- xenotime-type ScAsO4: TASK directional harmonic mean hole mass ⟨1/m_h*⟩⁻¹ 2.594 mₑ
- LaAgSi (Cmcm): DFT-PBEsol cell volume per atom 22.7 A^3/atom
- BaPt4Al6 (P-6m2), neutral vacant aluminum site (11-fold site), calculated in a cell of 33 atoms: DFT (r2SCAN) average outward relaxation of the first-neighbor shell around the defect 0.007 Å, maximum change in position of a host atom 0.086 Å
- Ba3Cu2O5 (Immm), (010) surface, 4.0 Å film: hybrid DFT (HSE06) ionization potential 3.37 eV
- Y2Sb(010) surface (Pnma), 8.6 Å slab: DFT (r2SCAN) work function 3.27 eV
- Sc2In2GaN5 (Immm), (010) surface, 4.6 Å film: sX-LDA electron affinity (EA) 3.28 eV
- ScOBr (Pmmn), sheet, 2L: r2SCAN+D3(BJ)-ATM electron effective mass 1.10 mₑ
- Sr2CdO3 (Imm2), neutral vacant cadmium site, calculated in a cell of 30 atoms: hybrid DFT (HSE06) computed max. energy gap near E_F 2.588 eV, computed ε(lowest unoccupied) − ε(highest occupied) 0.463 eV, total spin magnetic moment of the cell 2 μ_B, maximum atom-resolved spin moment 0.267 μ_B
- Hg2Zn5Te7 (R3m), neutral vacant mercury site (site 1 of 2), 42-atom supercell, referenced to the pure elements: r2SCAN+D3(BJ)-ATM (remark: doubtful: it includes the strain energy of another functional's geometry) E_form 1.41 eV
- Sc2AgGa (Fm-3m), neutral C interstitial, 32-atom cell, from the pure elements: N12 (remark: doubtful: it includes the strain energy of another functional's geometry) E_form 0.61 eV
- Ti2Pd3 (Cmcm): DFT-PBEsol cell volume per atom 15.1 A^3/atom; vs lab value: volume 15.33 Å³/atom (diffraction)
- Mo2C (Pnnm): PET-MAD-S 1.6 (machine-learned potential) cell volume per atom 12.4 A^3/atom
- ScInTe2 (R-3m): PET-MAD-S 1.6 (machine-learned potential) lowest zone-center optical phonon frequency (negative if imaginary) 53.70 cm-1
- CaMg6In4 (P-6m2): SCAN+rVV10 density of electronic states g(E) within roughly 0.4 eV on either side of the Fermi level 0.355 states/eV per atom
- Sn3Ge2Si(100) surface (I-4m2), H-capped slab of thickness 4.3 Å: hybrid DFT (HSE06) computed E_gap 2.28 eV
- Tl3SeF (P21/m): hybrid DFT (HSE06) computed E_gap 0.79 eV
- LiLaSn2(100) surface (Cmcm), 11.3 Å slab: DFT-PBEsol computed E_gap 0.00 eV
- YBiV2O8(100) surface (I-4m2), 10.8 Å slab: r2SCAN+rVV10 electron affinity (EA) 4.45 eV
- 1T-PdSe2 (P-3m1), neutral Pd vacancy, 27-atom cell, Se-rich: WC (remark: doubtful: it includes the strain energy of another functional's geometry) E_form 1.35 eV
- TaMoN (P4/nmm), indium-for-molybdenum substitution, 1 of 8 replaced: rev-vdW-DF2 density of electronic states g(E) within roughly 0.4 eV on either side of the Fermi level 0.343 states/eV per atom
- Ti4CoAg(110) surface (P4/mmm), 8.3 Å slab: DFT (r2SCAN) average nearest-neighbor distance 2.635 Å, slab thickness between the outermost nuclei 6.301 Å, closest atom–atom distance 2.452 Å
- SrMg2O3 (Immm): r2SCAN+D3(BJ)-ATM cell volume per atom 12.1 A^3/atom
- FeBi2SnO6(010) surface (P21/c), 12.0 Å slab: DFT (r2SCAN) ionization potential 4.31 eV
- Ca2IrRhO6 (C2/m): DFT-PBEsol net magnetic moment μ 0.01 μ_B/atom